Simulation summary

At the r2SCAN+rVV10 level, Bi2Sc2Hf3S12 [R3] shows a magnetization M of 0.0 μB/atom.

At the r²SCAN level, LaThAl2 [Amm2] shows a magnetization M of 0.3 μB/atom.

At the r2SCAN+rVV10 level, Ni1 S4 Ti1 Zr1 [Cm] shows a magnetization M of 0.0 μB/atom.

At the GGA-PBE level, Ca1 Mg2 P2 [P-3m1] shows a magnetization M of 0.0 μB/atom.

According to r2SCAN+U, Bi3 Fe5 O12 [Ia-3d] has a magnetization M of 0.2 μB/atom.

At the r2SCAN+D3 level, I1 N1 Zr1 [Cmcm] shows a magnetization M of 0.0 μB/atom.

At the r2SCAN+U level, Co1 Ge1 Na3 O5 [P2_1] shows a magnetization M of 0.0 μB/atom.

According to r2SCAN+D4, Mo1 Se3 [Amm2] has a magnetization M of 0.0 μB/atom.

According to GGA-PBE, HoAu3 [P63/mmc] (remark: 4f moments left out) has a magnetization M of 0.0 μB/atom.

According to r2SCAN+rVV10, AgCuCl4 [P-1] has a magnetization M of 0.0 μB/atom.

At the HSEsol level, vacancy-ordered double perovskite Cs2PdBr6 [Fm-3m] shows a magnetization M of 0.0 μB/atom.

At the r2SCAN+U level, Ca2 Hf1 O4 [Pbam] shows a magnetization M of 0.0 μB/atom.

At the r2SCAN+D3 level, Cl6 Rb2 Sb1 [P4/mmm] shows a magnetization M of 0.0 μB/atom.

According to r²SCAN, Ca3 Np1 Si4 [Pmm2] has a magnetization M of 0.0 μB/atom.

According to r2SCAN+U, Cu3 Mn1 O4 [P4_2/mmc] has a magnetization M of 0.0 μB/atom.

At the r2SCAN+U level, ZnMnF4 [I41md] shows a magnetization M of 0.0 μB/atom.

According to r²SCAN, SrMgSb2 [Imm2] has a magnetization M of 0.0 μB/atom.

At the r²SCAN level, As2 Ba1 In1 Li1 [I-4m2] shows a magnetization M of 0.0 μB/atom.

According to GGA-PBE, Eu1 Na4 Se6 Si2 [C2] has a magnetization M of 0.5 μB/atom.

At the r2SCAN+rVV10 level, Cs2LiVS4 [Fddd] shows a magnetization M of 0.0 μB/atom.

At the r²SCAN level, TlAuO2 [Cmcm] shows a magnetization M of 0.0 μB/atom.

At the HSE level, Lu2 Mg1 O6 Zr1 [P2_1/c] shows a magnetization M of 0.0 μB/atom.

According to r²SCAN, Er4Y3Ir2Po2 [Imm2] (remark: 4f moments left out) has a magnetization M of 0.0 μB/atom.

At the GGA-PBE level, C1 Li1 N1 O1 [R3m] shows a magnetization M of 0.0 μB/atom.

According to r2SCAN+rVV10, Cd2 Cl6 In1 K1 [Fm-3m] has a magnetization M of 0.0 μB/atom.

According to GGA-PBE, ErPdGe [Imm2] (remark: 4f moments left out) has a magnetization M of 0.0 μB/atom.

At the r2SCAN+rVV10 level, BaMg2P2 [I4/mmm] shows a magnetization M of 0.0 μB/atom.

At the r2SCANh level, La1 Lu1 O3 [R-3] shows a magnetization M of 0.0 μB/atom.

At the r2SCAN+rVV10 level, Na1 S2 Y1 [R-3m] shows a magnetization M of 0.0 μB/atom.

At the r2SCAN+U level, Cd1 Fe1 Mo2 O8 [I-4] shows a magnetization M of 0.0 μB/atom.

Measurements on Ag1 Dy1 Sb2 (P4/nmm) find a saturation moment per atom of 2.525 μB (in a saturating field, in the basal plane, 2 K, magnetisation). At the r²SCAN level, Ag1 Dy1 Sb2 [P4/nmm] (remark: 4f moments left out) shows a magnetization M of 0.0 μB/atom.

According to GGA-PBE, Nb6Ni7 [R-3m] has a magnetization M of 0.0 μB/atom.